Calculated properties

PBEsol run on Nb8Pt (I4/mmm) finished: volume = 17.2 Å³ per atom
MVS run on (110)-oriented Zr2AuZn surface (P4/mmm), slab thickness = 6.6 Å finished: computed band gap = 0.00 eV
r²SCAN run on Mg6ZnIn2 (P-62m), cadmium substituting for magnesium (CdMg) (12-fold site), 1 out of 18 finished: lattice constant a = 8.097 Å, lattice constant c = 3.395 Å, mean distance from the doped site to its 12 nearest neighbours = 3.137 Å, change in volume per atom = -0.155 %
PBEsol run on (001)-oriented Co2Pt4Ni3 surface (C2/m), slab thickness = 12.8 Å finished: magnetic moment = 0.81 μB per atom
optB88-vdW run on (001)-oriented PdAu2Cu2Zn2 surface (C2/m), slab thickness = 18.8 Å finished: computed band gap = 0.00 eV
PBEsol run on YAg2Si2 (I4/mmm), neutral nitrogen in an interstitial position (N_i), 25-site supercell finished: density of states within about 0.4 eV of the Fermi level = 0.251 states/eV per atom
r²SCAN run on LaRh3Ga2 (P6/mmm) finished: lattice constant a = 5.640 Å, lattice constant c = 3.807 Å
HISS run on (11-20)-oriented MgHf2C surface (R3m), slab thickness = 4.9 Å (remark: doubtful: it includes the strain energy of another functional's geometry) finished: surface energy = 2.26 J/m²
PBE0@PBE run on (100)-oriented t-HfO2 surface, slab thickness = 3.6 Å (remark: doubtful: the cells may differ in a second way, such as a distortion that only some of them made, so their differences needn't come from the stated change) finished: computed smallest direct gap = 6.464 eV; vs measured: bulk HfO2 (monoclinic, P21/c): smallest direct gap 5.61 eV (powder, 300 K, diffuse reflectance)
mBEEF run on PuTe (Fm-3m), (110) surface, 6.5 Å film finished: work function = 3.12 eV
LDA run on FePt2Ni (I-4m2) finished: density of states within about 0.2 eV of the Fermi level = 1.205 states/eV per atom, mean Fermi velocity = 2.240 10⁵ m/s, spin polarisation near the Fermi level = -39.78 %, largest spin moment on one atom = 2.904 μB
DD-RSH-CAM run on YCuO3 (Pnma), barium substituting for yttrium (BaY), 1 out of 8 (remark: doubtful) finished: computed widest gap near the Fermi level = 0.484 eV